Simulation summary

ordered LiSn0.5Ge0.5S2 (space group Cm), point defect Sn_i^×, 32-site supercell, all Δμ = 0 relative to the elemental phases by DFT (LDA) (remark: doubtful: it includes the strain energy of another functional's geometry) -> defect formation energy 1.6 eV
ilmenite-type zinc metasilicate (space group R-3), (11-20) surface, film 9.5 angstroms in thickness by r²SCAN+D3(BJ)-ATM -> ionization energy 7.4 eV
Ir3Si (space group I4/mcm), (101) surface, film 6.6 angstroms in thickness by hybrid DFT (HSE06) -> calculated band gap 0.0 eV
SnPtO4 (space group C2/m), ultrathin sheet, 3 ML by optB86b-vdW -> ionization energy 7.4 eV
TiWCu, (100) surface slab, ca. 8 Å thick, in the ordered crystal's own setting, outermost Cu sites occupied by Ni by DFT (PBEsol) -> density of states within about 0.2 eV of the Fermi level 0.961 states/eV per atom
UO2F2 (uranyl difluoride) (space group R-3m) by r²SCAN+rVV10+SOC -> calculated band gap 2.2 eV
BaSrZnAs2 (space group Cmc21), point defect V_As^× (8-fold site), cell size N_atoms = 30 by DFT (r2SCAN) -> mean outward shift of the defect site's first shell of neighbours -0.006 Å, largest shift of a host atom 0.167 Å
Eu2O2S (space group P-3m1), point defect V_S^×, cell size N_atoms = 30 by hybrid DFT (HSE06) -> net spin moment of the cell 74 μB, largest spin moment on one atom 6.139 μB
WPd3Cu2 (space group P4/mmm), (110) surface, film 5.9 angstroms in thickness by hybrid DFT (HSE06) (remark: doubtful: it includes the strain energy of another functional's geometry) -> surface energy 1.9 J/m2
CaMg2MnSe4 (space group Fmmm), point defect V_Ca^×, cell size N_atoms = 32 by DFT (PBEsol) -> net spin moment of the cell 0.000 μB, largest spin moment on one atom 4.148 μB
VCo2Ge (space group I4/mmm) by DFT (PBEsol) -> volume 12 Å³/atom
Eu2Sn2O7 (space group Fd-3m), neutral O vacancy (next to 4 Eu), 44-atom cell, from the pure elements by DFT (PBEsol) -> defect formation energy 3.3 eV
ZrCu2Sn (space group P63/mmc), (10-10) surface, 3.7 Å film by DFT (r2SCAN) -> density of states within about 0.2 eV of the Fermi level 0.345 states/eV per atom
FePtPdCu (space group I-4m2), neutral Pd vacancy, 32-atom cell by DFT (r2SCAN) -> density of states within about 0.4 eV of the Fermi level 0.443 states/eV per atom, spin polarisation near the Fermi level -43.69 %, net spin moment of the cell 31.95 μB, largest spin moment on one atom 3.506 μB
6R-tantalum(IV) sulfide, point defect Au_Ta (site 1 of 2), 1 in every 8 substituted by rVV10 -> density of states within about 0.4 eV of the Fermi level 0.556 states/eV per atom
Ba2BiTaO6 (space group R-3), point defect P_O, 1 in every 24 substituted by hybrid DFT (HSE06) -> calculated widest gap near the Fermi level 2.101 eV, calculated gap between filled and empty levels 0.000 eV; vs experimental value: Ba2BiTaO6 (R-3): band gap 3.2 eV (film, 40 nm, optical absorption)